We ran PET-OMAD-S (machine-learned potential) on CaRu4Sn6 [I-42m] and found that its formation energy is -0.31 eV/atom.

When Ti$_{2}$CoNi$_{3}$Al$_{10}$ [Amm2, No. 38] is calculated with rVV10 (remark: doubtful: it includes the strain energy of another functional's geometry), the formation energy referenced to the I4/mmm phases of TiNi$_{2}$Al$_{5}$ and TiCo$_{2}$Al$_{5}$ is -1.161 meV per atom.

We ran r²SCAN+SOC on ZrPtGe [P6$_{3}$mc, No. 186] and found that its density of states within about 0.4 eV of the Fermi energy is 0.240 states/eV per atom.

When the neutral point defect $\mathrm{Nb_{As}}$ (site 6 of 6) in NbMo$_{3}$As$_{6}$ [Cm, No. 8] (30-atom simulation cell) is calculated with GGA-PBEsol, the density of states within about 0.4 eV of the Fermi energy is 0.466 states/eV per atom.

When a neutral Cu interstitial in CuAsSe [Pnma] (24-atom cell, from the pure elements) is calculated with vdW-DF-C09, the energy of formation is 1.17 eV.

We ran optPBE-vdW on Ta3Nb3W4Mo4 [Cmmm] (remark: doubtful: it includes the strain energy of another functional's geometry) and found that its formation energy referenced to the Fmmm phases of Ta$_{3}$W$_{2}$Mo$_{2}$ and Nb$_{3}$W$_{2}$Mo$_{2}$ is -1.440 meV per atom.

When the point defect $\mathrm{C_{O}}$ (site 1 of 3) in tantalum pentoxide (Ta$_{2}$O$_{5}$) [Cmmm, No. 65] (on 1 of 20 sublattice sites) is calculated with HISS, the theoretical largest E$_{g}$ near the Fermi energy is 2.866 eV, the theoretical occupied-unoccupied gap is 2.866 eV, the M$_{tot}$ per cell is 2 Bohr magnetons and the largest atomic spin magnetic moment is 1.129 Bohr magnetons. When undoped Ta2O5 (Amm2) is measured, the band gap is 4.0 eV (powder, diffuse reflectance).

When TiFe2Ga [Fm-3m] is calculated with r²SCAN (remark: doubtful), the density of states within about 0.4 eV of the Fermi energy is 0.972 states/eV per atom and the spin polarization around the Fermi energy is -42.56 %.

When La$_{5}$Ga$_{2}$(001) [C2/c, No. 15] (13.0 Å slab) is calculated with mBEEF (remark: doubtful: it includes the strain energy of another functional's geometry), the specific surface energy is 0.90 J/m2.

We ran r²SCAN-L on Zn substituting for Ge (next to 1 Ge, 4 Hf and 4 Ta) in Hf2Ta3Ge4 [P21/c] (1 in 16) and found that its density of states within about 0.4 eV of the Fermi energy is 0.306 states/eV per atom.

When AuSn$_{5}$P$_{4}$(100) [I4/mmm, No. 139] (5.9 Å slab) is calculated with HSE (remark: doubtful), the density of states within about 0.2 eV of the Fermi energy is 0.307 states/eV per atom.

We ran r²SCAN on K2RuCl4Br2 [I4/mmm] and found that its net magnetic moment μ is 0.22 μ_B/atom.